[PBE] W5Mo (space group Cmmm, no. 65): atomic volume = 16.1 Å3/atom
[PET-MAD-S 1.6+D3(BJ) (machine-learned potential)] In3GaTeSe3 (space group Cm, no. 8): atomic volume = 29.7 Å3/atom
[GFN1-xTB (tight binding)] NbW3S7Se (space group Pm), +2% biaxial strain in the (001) plane: atomic volume = 17.6 Å3/atom
[PBE] GaAl2P2As (space group Cm), +3% biaxial strain in the (001) plane: atomic volume = 22.8 Å3/atom
[PBE] TlInSeTe (space group Ima2, no. 46), +1% biaxial strain in the (010) plane: atomic volume = 33.0 Å3/atom
[PET-MAD-S 1.6+D3(BJ) (machine-learned potential)] Y2ScInN4 (space group I-4m2): atomic volume = 13.3 Å3/atom
[PET-OMat-S (machine-learned potential)] ordered Ta1.5Nb1.5Si2 (space group Amm2, no. 38), -0.8% biaxial strain in the (001) plane: atomic volume = 15.8 Å3/atom
[PET-OMat-S (machine-learned potential)] magnesium scandium sulfide thiospinel, started as I-42d: atomic volume = 21.9 Å3/atom; vs observed: volume = 21.43 Å³/atom (diffraction)
[PBEsol] InAl5P2As4 (space group Pmm2, no. 25): atomic volume = 22.9 Å3/atom
[Tersoff (force field)] ordered Si0.5Ge0.5 (space group P3m1, no. 156): atomic volume = 21.3 Å3/atom
[PBEsol] NbWCN (space group Pmma, no. 51), -1.5% biaxial strain in the (001) plane: atomic volume = 10.1 Å3/atom
[CHGNet 0.3.0 (machine-learned potential)] rock-salt lead(II) telluride (space group Fm-3m, no. 225): atomic volume = 35.5 Å3/atom; vs observed: volume = 33.60 Å³/atom (diffraction)